DFT results

- FeNi3S4 in P-43m, no. 215: PBEsol (remark: without LO-TO splitting) highest optical phonon frequency at Γ 406 cm-1
- AgCu4In2Ni5 in Cm, no. 8: HSE06 density of electronic states g(E) within roughly 0.4 eV on either side of the Fermi level 0.336 states/eV per atom
- Cd2GeSe4 in Ama2, no. 40: MACE-MPA-0 (machine-learned potential) B0 23 GPa
- tetragonal F3KMn in I4/mcm, no. 140, uniaxial [001] strain of +3%, laterally clamped: PBEsol (remark: not the ground state) ⟨dNN⟩ 2.250 Å, minimum distance from F to its nearest neighbors 2.099 Å, distance from fluorine to the furthest atom in its first coordination sphere 2.167 Å
- ThCuPO in P4/nmm, -2% biaxial strain in the (110) plane: GAM density of electronic states g(E) within roughly 0.2 eV on either side of the Fermi level 0.063 states/eV per atom, energy relative to the unstrained structure 10.48 meV atom⁻¹, mean biaxial stress (tension positive) -5.065 GPa
- C52H62Si2 in P-1, no. 2: r²SCAN+D3(BJ) (remark: without LO-TO splitting) highest optical phonon frequency at Γ 3219 cm-1
- CGa2Lu4 in I4/mmm, no. 139: r²SCAN+D3(BJ)-ATM ΔHf -0.57 eV per atom
- CInLu3 in Pm-3m, no. 221, under biaxial strain of +1.6% in the (110) plane, other dimensions fixed: PET-OMat-S (machine-learned potential) energy relative to the unstrained structure 7.339 meV atom⁻¹, mean biaxial stress (tension positive) 3.240 GPa
- SrZnSi in Pnma: r2SCAN mean atomic volume 22.1 Å³/atom
- Bi2Cs2Pd in Cmcm, no. 63: PBEsol CBM effective mass 0.22 m_0
- C2P2Ta3V in P-3m1, no. 164: PBEsol+DMFT calculated band gap 0.00 eV
- Cu2SnSiCl12 in P-1: HSE06 net spin moment 0.12 μ_B/atom
- F6IrSn in R-3, no. 148: r2SCAN density of electronic states g(E) within roughly 0.2 eV on either side of the Fermi level 0.536 states/eV per atom
- MgGeO3 in Pnma, on the lattice of MgSiO3: HSE06 calculated smallest valence-to-conduction band gap at the same k-point 6.611 eV; vs observed: unstrained MgGeO3 (Pbca): optical gap 5.68 eV (polycrystal, 295 K, diffuse reflectance)
- Ir2NiPt in P4/mmm, no. 123: r2SCAN cell length a 2.720 Å, c-axis lattice parameter 7.322 Å, mass density 19.56 g cm⁻³, ⟨dNN⟩ 2.595 Å
- AgAuCuSn2 in P3m1, no. 156: HSE06 mean atomic volume 20.6 Å³/atom